{"formula": "TiW3Co8", "sg": "#115", "xc": "SevenNet-l3i5 (machine-learned potential)", "formation energy from the elements [eV/atom]": -0.20}
{"formula": "Ru4IrCo", "sg": "P3m1", "case": "-2.4% uniaxial strain along [11-20]", "xc": "GGA-PBEsol", "net magnetic moment μ [μ_B/atom]": 0.20}
{"formula": "C10H18Br2N4S2Sn", "sg": "#2", "case": "at 1 GPa", "measured": "C10H18Br2N4S2Sn (P-1) at ambient pressure: volume 11.75 Å³/atom (293 K, diffraction)", "xc": "PET-OMat-S+D3(BJ) (machine-learned potential)", "volume [Å³ per atom]": 10.6}
{"formula": "Pb3ZnTe4", "sg": "#166", "case": "on the lattice of Pb3CdTe4", "xc": "r²SCAN", "calculated Eg^dir [eV]": 0.870}
{"formula": "Zn2InSb2", "sg": "Fmm2", "xc": "WC", "calculated VBM–CBM gap [eV]": 0.00}
{"formula": "AlGa4NP4", "sg": "P1", "case": "-0.8% biaxial strain in the (001) plane", "xc": "PET-OMAD-S (machine-learned potential)", "volume [Å³ per atom]": 17.7}
{"formula": "CaTl2Se2O8", "sg": "#166", "xc": "r²SCAN", "volume [Å³ per atom]": 15.9}
{"formula": "TaFe2", "sg": "#227", "xc": "r²SCAN", "volume [Å³ per atom]": 13.4}
{"formula": "La4AgZn2Al", "sg": "#12", "case": "C2/m order", "xc": "BEEF-vdW", "remark": "doubtful: it includes the strain energy of another functional's geometry", "relative energy vs. R-3m ordering [meV/atom]": -1.624}
{"formula": "TaCoNi2", "sg": "Amm2", "xc": "GGA-PBEsol", "optical reflectivity at a wavelength of 589 nm [%]": 61.72, "k at 589 nm": 4.078, "n(193 nm)": 1.177}
{"formula": "Mn4Co5", "sg": "#139", "case": "+2.4% uniaxial strain along [100]", "xc": "GGA-PBEsol", "volume [Å³ per atom]": 11.0}
{"formula": "Hg2Cd3S4Te", "sg": "R3m", "xc": "SevenNet-0 (machine-learned potential)", "volume [Å³ per atom]": 28.3}
{"formula": "ordered GaP0.5Sb0.5", "sg": "#156", "case": "P3m1 order with 38% unlike pairs", "xc": "GGA-PBEsol", "volume [Å³ per atom]": 24.2}
{"formula": "L12 PtNi3", "sg": "#221", "case": "+2% biaxial strain in the (111) plane", "measured": "unstrained PtNi3 (Cu3Au type, Pm-3m): saturation moment per atom 0.415 μB (0 K, ordered state)", "xc": "GGA-PBEsol", "net magnetic moment μ [μ_B/atom]": 0.60}
{"formula": "La4FeCuCo2Ge8", "sg": "Cm", "case": "at 2.5 GPa", "xc": "vdW-DF2", "average DOS within approximately ±0.4 eV of the Fermi level [states/eV per atom]": 0.574}
{"formula": "In4Ga3P5Sb2", "sg": "R3m", "xc": "r²SCAN", "calculated VBM–CBM gap [eV]": 0.00}